| crystal | symmetry | case | functional | remark | result | lab value |
|---|---|---|---|---|---|---|
| Ba2HfS2Se2 | I4/mmm | +2.4% biaxial strain in the (001) plane | HSE06 | - | volume 29.8 Å³/atom | - |
| As6BGa3In2 | Pmm2, orthorhombic | - | PBE0+SOC | - | volume 22.9 Å³/atom | - |
| O2Y | Amm2, orthorhombic | - | MACE-MPA-0 (machine-learned potential) | - | volume 13.2 Å³/atom | O2Y (P21/c): volume = 17.16 Å³/atom (diffraction) |
| Ti2TaAl5 | Pmmm | - | PBEsol | - | density of states within about 0.2 eV of the Fermi level 0.409 states/eV per atom; shear modulus (Hill average) 86.33 GPa; Young's modulus (Hill average) 211.0 GPa; Poisson's ratio (Hill average) 0.222; longitudinal speed of sound in a polycrystal 6.670 km/s; transverse speed of sound in a polycrystal 3.988 km/s | - |
| CsNa2S3SbSe | Cm, monoclinic | - | r2SCAN | - | electron effective mass 0.99 m_e | - |
| In2AuAg | Fm-3m | - | HSEsol | doubtful | mean Fermi velocity 13.67 10⁵ m/s | - |
| Cr2Zn | I4/mmm, tetragonal | - | mBEEF | not the ground state; doubtful | density of states within about 0.2 eV of the Fermi level 0.707 states/eV per atom; mean Fermi velocity 2.534 10⁵ m/s | - |
| AsCu3O2Se2 | C2, monoclinic | - | PBEsol | - | formation energy -0.38 eV/atom | - |
| AlCs2H5 | P4/mmm, tetragonal | - | PET-MAD-S 1.6 (machine-learned potential) | - | shear modulus (Hill average) 12.05 GPa; Young's modulus (Hill average) 29.33 GPa; elastic constant C11 35.79 GPa; elastic constant C12 2.21 GPa; elastic constant C13 11.12 GPa; elastic constant C33 36.22 GPa | - |
| Ir5Pt | P4/mmm | - | SevenNet-0 (machine-learned potential) | - | volume 14.8 Å³/atom | - |
| CdSbAs | R3m | - | HSE06 | - | density of states within about 0.4 eV of the Fermi level 0.344 states/eV per atom | - |
| Ge2LaPdSi | I4mm, tetragonal | under biaxial strain of +2% in the (100) plane | PBEsol | without LO-TO splitting | highest zone-center phonon 335 cm-1 | - |